Crystal  Space group  System  Functional  Result  lab value
ScTaO₄ (001)  P2₁, no. 4  5.1 Å thick layer  DFT (PBEsol)  surface formation energy 1.75 J/m2  -
Hf₂PSe₂  R3̄m, no. 166  2D slab, N = 3 layers  rVV10  density of electronic states g(E) within roughly 0.2 eV on either side of the Fermi level 0.323 states/eV per atom  -
ZrPtZnIn  -  (110) surface slab, thickness of about 9 Å, with substitution of the outermost In by Al  HSE06 hybrid DFT  valence band maximum below the vacuum level 4.44 eV  -
sillimanite (Al₂SiO₅)  -  As_Si center, 1 of 4 replaced  r2SCAN+D3(BJ)-ATM  total spin magnetic moment of the cell 1 Bohr magnetons; maximum local spin moment 0.211 Bohr magnetons  -
CuZn2P2O8  P-1  (001) surface, 12.3 Å film  vdW-DF-C09  maximum local spin moment 0.563 Bohr magnetons  -
In₂Sn₂BiSb  P4̄m2, no. 115  -  rMS-RPBEl  average volume per atom 32.8 Å³/atom  -
V2CoNi2Si4  I4mm  (100) surface, 3.8 Å film  DFT (PBEsol)  average nearest-neighbor distance 2.198 Å; film thickness (nucleus to nucleus) 2.172 Å; shortest nearest-neighbor distance 2.039 Å  -
Ca₃Ir₄Ge₄  I4̄3m, no. 217  -  r2SCAN meta-GGA  a-axis lattice constant 7.582 Å  a = 7.582 Å (diffraction)
ordered Ta₀.₂Nb₀.₈W  P4/mmm, no. 123  -  r2SCAN meta-GGA  a-axis lattice constant 3.227 Å; unit-cell edge length c 16.13 Å  -
YbLuO₂Cl₂  P2/m, no. 10  -  rev-vdW-DF2  D_calc 6.848 g/cc; average nearest-neighbor distance 2.385 Å; a-axis lattice constant 6.409 Å; unit-cell edge length b 3.700 Å; unit-cell edge length c 9.465 Å; cell angle beta (conventional cell) 103.1 deg  -
Mn₂TiS₄ (010)  C2/m, no. 12  8.2 Å thick layer  DFT-LDA  density of electronic states g(E) within roughly 0.2 eV on either side of the Fermi level 0.590 states/eV per atom; spin polarisation near the Fermi level 0.68 %; maximum local spin moment 3.619 Bohr magnetons  -
Ba₃OS₂  P3̄m1, no. 164  neutral V_Ba center (next to 3 O and 3 S), 24-atom simulation cell, with respect to the elemental phases  DFT (PBEsol)  E_f 6.56 eV  -
Ba₃Al₂SnO₉  P3̄m1, no. 164  -  MS-B86bl  density of electronic states g(E) within roughly 0.4 eV on either side of the Fermi level 0.748 states/eV per atom  -
ordered InP₀.₇₅Sb₀.₂₅ (112̄0)  R3m, no. 160  4.3 Å thick layer  DFT (PBEsol)  electron affinity χ 3.64 eV  -
PbZrO₃  Pbam, no. 55  Ti_Zr center, 1 of 8 replaced  HSE06 hybrid DFT  energy of substitution 1.12 eV  -
Ni₃Sn₂Sb₂ (010)  Cm, no. 8  8.1 Å thick layer  r2SCAN meta-GGA  surface formation energy 0.91 J/m2  -
YSc₂Ni₃  -  (110) surface slab, thickness of about 9 Å, with substitution of the outermost Sc by Ti  DFT (PBEsol)  density of electronic states g(E) within roughly 0.2 eV on either side of the Fermi level 0.889 states/eV per atom  -
LiAlSe₂  I4̄2d, no. 122  Ge_Al center, 10% Ge substitution  r2SCAN meta-GGA  a-axis lattice constant 5.874 Å; unit-cell edge length c 10.82 Å; avg. dopant–NN distance (4 neighbors) 2.537 Å; volume change per atom 0.914 %  -
CuCN₂  Cmcm, no. 63  -  r2SCAN meta-GGA  average volume per atom 10.9 Å³/atom  volume 10.86 Å³/atom (diffraction)
VSn₄S₃Se₇  P3m1, no. 156  -  PBEsol+DMFT  long-time d-shell moment in the paramagnet (maximum over sites) 1.500 Bohr magnetons; max. d-shell μ_inst 2.164 Bohr magnetons  -
ordered ZnS₀.₇₅Se₀.₂₅  Pmc2₁, no. 26  -  DFT (PBEsol)  computed largest gap near EF 1.742 eV; computed energy gap between occupied and unoccupied states 1.742 eV  -
Ca₄Ag₂BiSbS₈  C2/m, no. 12  -  TM  harmonic average of the effective mass of holes over crystal directions 0.585 m₀  -
Pb₄Sn₄Se₂SbTe₅  R3m, no. 160  pair in the middle configuration  DFT (PBEsol)  computed energy gap between occupied and unoccupied states 0.000 eV  -
Fe₆CoPd₃Ni₂  P4mm, no. 99  Li_Pd center (site 2 of 3), 16.7% Li substitution  DFT (PBEsol)  a-axis lattice constant 2.579 Å; unit-cell edge length c 21.49 Å; avg. dopant–NN distance (12 neighbors) 2.623 Å; volume change per atom -1.325 %  -